Computed values

We ran PET-OMat-S (machine-learned potential) on GdPdSb [F-43m] and found that its average volume per atom is 24.5 Å^3/atom.
When NaCd2GaSe2S2 [Fmm2] is calculated with r²SCAN, the static dielectric constant is 8.7.
When Sc2O [I41/amd] is calculated with HSE06 (remark: doubtful: it includes the strain energy of another functional's geometry), the enthalpy of formation is -2.06 eV/atom.
We ran PET-OMat-S (machine-learned potential) on Y4Rh4Pb3Si [I4mm] and found that its enthalpy of formation is -0.64 eV/atom.
When CrNi2 [Cmcm] is calculated with HSE06, the average volume per atom is 10.5 Å^3/atom.
When AuAlTe2 [R-3m] is calculated with PBEsol+D3(BJ), the calculated lowest direct bandgap is 0.896 eV.
We ran r²SCAN+SOC on Y3AsBi2 [P-3m1] and found that its enthalpy of formation is -1.34 eV/atom.
When CsVCl6 [F-43m] is calculated with HSE06, the mass density is 2.333 g cm⁻³, the nearest-neighbor distance averaged over all atoms is 2.430 angstrom and the cell length a is 10.41 angstrom.
We ran PBEsol on ordered Cs0.25Rb0.5K0.25H [P4/mmm] (remark: doubtful: the cell and its end members may not have kept one structure) and found that its mixing energy relative to Rb3KH4 and Cs3KH4 in the Pm-3m structure is 7.802 meV/atom.
When ZrW2S2Se4 [C2] is calculated with rVV10, the density of states within about 0.2 eV of the Fermi energy is 0.683 states/eV per atom.
As measured, AgBF4 (Pnma) has a volume of 12.09 Å³/atom (diffraction). We ran HSE06 on AgBF4 [Cmcm] and found that its average volume per atom is 14.4 Å^3/atom.
When VTiCN [R3m] (under 2.5 GPa) is calculated with PBEsol (remark: without LO-TO splitting), the highest Γ-point phonon frequency is 723 cm-1.